[rev-vdW-DF2] Mo2 Nb7 Pd1 (#166): mean atomic volume = 17.0 Å³ per atom
[DFT (r2SCAN)] Ga2 Li1 Pt1 (#225): solar absorption efficiency of a flat surface = 33 %, −ε_1/ε_2 at 633 nm = 0.61, reflectivity at 633 nm = 58 %, T_vis (daylight, 10 nm thick film) = 42 %, polarization-dependent reflectance difference (633 nm) = 0 points, median-to-maximum ratio of the plasma frequencies along the three principal axes = 1
[hybrid DFT (HSE06)] M'-YTaO4: enthalpy of formation = -3.40 eV/atom; vs experiment: formation enthalpy -2067 kJ/mol (M' monoclinic, powder, 298 K, oxide melt solution calorimetry with literature oxide enthalpies)
[r2SCAN, of the electrons alone, at long wavelengths] Na2 Pt1 S2 (#36): refr. index = 2.387
[r2SCAN, from the optical spectrum] Ca4 Ga3 Si5 (#25): intraband plasma energy ħω_p = 4.10 eV
[r2SCANh] Ge2AsP3 (Pnma): enthalpy of formation = -0.01 eV/atom
[r2SCAN+rVV10] half-Heusler ScNiBi (#216): net magnetization = 0.00 μ_B/atom
[rev-vdW-DF2] TaMoSe2S2 (P-6m2): enthalpy of formation = -0.91 eV/atom
[r2SCAN+rVV10] Ba1 F1 H1 (#129): highest Γ-point phonon frequency without LO–TO splitting = 1037 cm^-1, wavenumber of the most intense infrared absorption band = 768 cm^-1, relative contribution of the strongest band to the total infrared intensity = 59 %, integrated molar absorption coefficient of the strongest IR line = 1792 km/mol per formula unit, volume-normalized sum of all IR mode intensities = 58.65 km/mol per Å³
[r2SCAN+rVV10] Hg2Zn2(SO4)3 (C2/c): mean atomic volume = 14.1 Å³ per atom
[DFT (r2SCAN)] Ca4Ga3Al3O13 (P-43n): static dielectric constant ε_0 = 6.7
[HSE06 with spin-orbit coupling] Cl8 Te3 Zr2 (#5): difference between the minimum direct gap and the fundamental gap (HSE06+SOC) = 0.10 eV, valley splitting at the valence band maximum (HSE06) = 436 meV